In2AlBaGe (Imm2) by DFT-PBEsol (remark: without LO-TO splitting) -> ω_max(Γ) 211 cm^-1
LiBeAs (P63mc) by DFT-PBEsol (remark: without LO-TO splitting) -> ω_max(Γ) 507 cm^-1
ZnNiRhCa2 (Imm2), external pressure of 9 GPa by PET-OMat-S (machine-learned potential) (remark: without LO-TO splitting) -> ω_max(Γ) 256 cm^-1
CuRu2 (P-6m2), in the Ru2Rh lattice by PET-OMat-S (machine-learned potential) (remark: without LO-TO splitting) -> ω_max(Γ) 278 cm^-1
Hg4PbTe5 (Imm2) by DFT-PBEsol (remark: without LO-TO splitting) -> ω_max(Γ) 136 cm^-1
Pt3ZrB (Pm-3m) by MACE-MPA-0 (machine-learned potential) (remark: without LO-TO splitting) -> ω_max(Γ) 488 cm^-1
VSi (P2_13) by DFT-HSE06 (remark: without LO-TO splitting) -> ω_max(Γ) 481 cm^-1
anatase HfO2 (I41/amd), at 6 GPa by optB88-vdW (remark: without LO-TO splitting) -> ω_max(Γ) 680 cm^-1 [lab value: HfO2 (P21/c) at ambient pressure: highest zone-centre phonon = 773 cm⁻¹ (Raman scattering)]
CrBaF6 (R-3) by DFT-PBEsol (remark: without LO-TO splitting) -> ω_max(Γ) 613 cm^-1
AlGaIn3N5 (R3m) by DFT-r2SCAN (remark: without LO-TO splitting) -> ω_max(Γ) 779 cm^-1
MgHfSiO5 (Cc), at 12 GPa by r2SCAN+D3(BJ)-ATM (remark: without LO-TO splitting) -> ω_max(Γ) 1059 cm^-1
H2SO4 (C2/c) by PET-OMAD-S+D3(BJ) (machine-learned potential) (remark: without LO-TO splitting) -> ω_max(Γ) 2734 cm^-1
CoLi2Sr2O2S2 (I4/mmm) by DFT-PBEsol (remark: without LO-TO splitting) -> ω_max(Γ) 568 cm^-1
GaVO4 (Cmcm) by DFT-HSE06 (remark: without LO-TO splitting) -> ω_max(Γ) 1000 cm^-1
Hf3S4Se2 (P3m1) by r2SCAN+D3(BJ) (remark: without LO-TO splitting) -> ω_max(Γ) 327 cm^-1
PdPt6Ti (P4/mmm), +2% (001) biaxial strain, out-of-plane dimension fixed by DFT-r2SCAN (remark: without LO-TO splitting) -> ω_max(Γ) 175 cm^-1
scheelite-type calcium wolframate, +1% uniaxial deformation along [001] by DFT-r2SCAN (remark: without LO-TO splitting) -> ω_max(Γ) 925 cm^-1 [lab value: unstrained CaWO4 (I41/a): highest zone-centre phonon = 910 cm⁻¹ (spontaneous Raman)]
HfZrCN (P-6m2) by PET-MAD-S 1.6 (machine-learned potential) (remark: without LO-TO splitting) -> ω_max(Γ) 703 cm^-1
NbWSe3Te (P3m1) by BEEF-vdW (remark: without LO-TO splitting) -> ω_max(Γ) 286 cm^-1
TlLi2I3 (P-4m2) by DFT-PBEsol (remark: without LO-TO splitting) -> ω_max(Γ) 361 cm^-1
rock salt sodium hydride by DFT (LDA) (remark: without LO-TO splitting) -> ω_max(Γ) 566 cm^-1 [lab value: highest zone-centre phonon = 500.3 cm⁻¹ (powder, zone-centre TO phonon)]
BeZnSi2As4 (I-4) by DFT-PBEsol (remark: without LO-TO splitting) -> ω_max(Γ) 515 cm^-1
ReK2RbO4 (I-4), external pressure of 5 GPa by DFT-PBEsol (remark: without LO-TO splitting) -> ω_max(Γ) 876 cm^-1
SnPbGe3Si3 (Pm), +1% biaxial strain in the (001) plane by DFT-r2SCAN (remark: without LO-TO splitting) -> ω_max(Γ) 386 cm^-1
Ca2C3 (Pnnm) by DFT-PBEsol (remark: without LO-TO splitting) -> ω_max(Γ) 1681 cm^-1
Zn5CdMgS7 (R3m) by DFT-r2SCAN (remark: without LO-TO splitting) -> ω_max(Γ) 408 cm^-1
Be3MgS2Se2 (R3m) by DFT-PBEsol (remark: without LO-TO splitting) -> ω_max(Γ) 616 cm^-1
ZnZr2ScN (P4/mmm) by DFT-PBEsol (remark: without LO-TO splitting) -> ω_max(Γ) 604 cm^-1
Sc2C (P-3m1) by DFT (LDA) (remark: without LO-TO splitting) -> ω_max(Γ) 487 cm^-1
ReTaS2Se2 (P3m1) by optB88-vdW (remark: without LO-TO splitting) -> ω_max(Γ) 369 cm^-1
CuIr2Y2 (Immm), -4.5% uniaxial deformation along [010], cell otherwise fixed by DFT-r2SCAN (remark: without LO-TO splitting) -> ω_max(Γ) 240 cm^-1
Al3Co4Ge (P4/mmm) by DFT-HSE06 (remark: doubtful; without LO-TO splitting) -> ω_max(Γ) 354 cm^-1